Calculated properties

formula & symmetry & system & method & remark & result & measured \\
\hline
MnPdNi2 intermetallic & P4/mmm & - & DFT-LDA & - & magnetic moment 1.05 μB per atom & - \\
B3As2Sb & P-4m2 & same cell size and shape as B3P2Sb & PET-MAD-S 1.6 (machine-learned potential) & without LO-TO splitting & ω_max(Γ) 820 cm-1 & - \\
SrTiP2O8 & P-3 & - & vdW-DF3-opt1 & - & average volume per atom 12.3 Å³ per atom & SrTiP2O8 (C2/c): volume = 12.90 Å³/atom (293 K, diffraction) \\
B5Bi2As2Sb & R3m & +2% biaxial strain in the (0001) plane & r²SCAN & - & average volume per atom 17.9 Å³ per atom & - \\
Sn3Si4C3 & R3m & ε_biax = +3% in the (0001) plane & DFT-LDA & - & average volume per atom 17.6 Å³ per atom & - \\
Ru2Ga3 intermetallic & I4/mmm & +1.5% [100] uniaxial strain & r2SCAN+D3(BJ)-ATM+SOC & - & average volume per atom 13.7 Å³ per atom & - \\
H & Pa-3 & at a pressure of 3 GPa & r2SCAN+D3(BJ) & - & calculated minimum direct energy gap 10.29 eV & H2 (solid, P63/mmc): optical gap = 10.9 eV (electronic excitation threshold at zero pressure) \\
KAg2SbSe4 & I-42m & ε_biax = +0.5% in the (100) plane & optB88-vdW & - & density of states within about 0.2 eV of the Fermi energy 0.019 states/eV per atom & - \\
KLi2F3 (potassium lithium fluoride) & Immm & - & GGA-PBEsol & without LO-TO splitting & ω_max(Γ) 471 cm-1 & - \\
Ca2AlIn3O8 (calcium aluminum indium oxide) & Pm & - & GGA-PBEsol & - & formation energy -2.23 eV per atom & - \\
Ga2Al5P4Bi3 & R3m & - & r2SCAN+SOC & - & density of states within about 0.4 eV of the Fermi energy 0.109 states/eV per atom & - \\
CsIrSe2 & P63/mmc & - & SOGGA11 & - & average volume per atom 25.9 Å³ per atom & - \\
InGaAlSb3 (indium gallium aluminum antimonide) & Cmc21 & - & PET-MAD-S 1.6 (machine-learned potential) & - & compression modulus 47 GPa & - \\
SrCuO6I & P312 & uniaxially strained by +1.5% along [1-100], zero transverse strain & r²SCAN & - & lowest optical phonon frequency at Γ (imaginary shown as negative) 120.1 cm-1 & - \\
CaLiAl & P-62m & - & GGA-PBEsol & doubtful & density of states within about 0.2 eV of the Fermi energy 1.021 states/eV per atom & - \\
Ag5H4F & C2/m & same cell size and shape as Na5H4F & r²SCAN & - & calculated energy gap 0.00 eV & - \\
Nb5Fe & P4/mmm & - & DFT-LDA & - & density of states within about 0.2 eV of the Fermi energy 0.958 states/eV per atom; spin polarization around the Fermi energy 1.98 %; largest single-site spin moment (m_max) 0.501 μ_B & - \\
MgPd5 & Cmmm & at 3 GPa & EAM (force field) & without LO-TO splitting & ω_max(Γ) 360 cm-1 & - \\
Bi4Sb2S3 & P-3m1 & - & DD-r2SCANH & - & calculated minimum direct energy gap 0.836 eV & - \\
In3GaAs3Bi & R3m & - & GGA-PBEsol & - & average volume per atom 29.0 Å³ per atom & - \\
Hf2GaZn3 intermetallic & R-3m & - & r²SCAN & - & average volume per atom 16.2 Å³ per atom & - \\
Cd3Hg3S4Se2 & P3m1 & - & B3PW91 & - & calculated minimum direct energy gap 0.879 eV & - \\
CsO4I & F-43m & - & SevenNet-l3i5 (machine-learned potential) & - & average volume per atom 29.0 Å³ per atom & CsO4I (Pnma): volume = 21.20 Å³/atom (diffraction) \\
TaPdIn & Cmcm & - & MS0 & - & calculated energy gap 0.00 eV & - \\